Calculated properties

CrSn2O6 (P42/mnm) / DFT-LDA / average DOS within approximately ±0.4 eV of the Fermi level: 0.257 states/eV per atom / degree of spin polarisation around E_F: 99.67 % / largest single-site spin moment (m_max): 1.932 μB
Bi4STe5 (Cm), +2.25% shear strain between [010] and [001] / r2SCAN+D3(BJ) / conduction-band effective mass: 0.17 m₀
CsTiSe2 (#15) / DFT (PBEsol) (remark: doubtful: the gap is so narrow that the bands may be inverted) / conduction-band effective mass: 1.67 m₀
CdIn2HfO6 (#187) / DFT (PBEsol) / theoretical E_gap: 0.00 eV
MgLa2SiS6 (#148) / PBEsol+D3 / mean atomic volume: 20.2 Å³ per atom
Sr2RuFeSe6 (#12) / DFT (PBEsol) (remark: not the ground state) / mean atomic volume: 22.0 Å³ per atom
Ta2TiSi3C6 (#156), biaxially strained by +1% in the (11-20) plane / HLE17 (remark: doubtful: the average over energy may be far from the value at the Fermi level itself, and can even change the other way) / average DOS within approximately ±0.4 eV of the Fermi level: 0.333 states/eV per atom
CO2 (#62), external pressure of 3 GPa / DFT-LDA (remark: without LO-TO splitting) / highest-frequency Γ mode without LO–TO splitting: 2449 1/cm [lab value: CO2 (alpha-CO2 (cubic), Pa-3): highest zone-centre phonon 2344 cm⁻¹ (film, 65 K, infrared transmission spectroscopy)]
LaAgS (#129) / mBEEF / mean atomic volume: 29.2 Å³ per atom
C16H12Se2 (P21/c) / HSE06+D3 / d_avg (Se site to first-shell neighbours): 1.856 Å
A15 Nb3Sn (Pm-3n), +2.4% uniaxial strain along [001] / r2SCAN+SOC / average DOS within approximately ±0.2 eV of the Fermi level: 1.139 states/eV per atom / strain energy: 2.014 meV per atom / uniaxial tensile stress (negative in compression): 2.895 GPa
Ni3PdPt4Pb4 (#107), biaxially strained by +1.5% in the (100) plane / DFT (PBEsol) / theoretical E_gap: 0.00 eV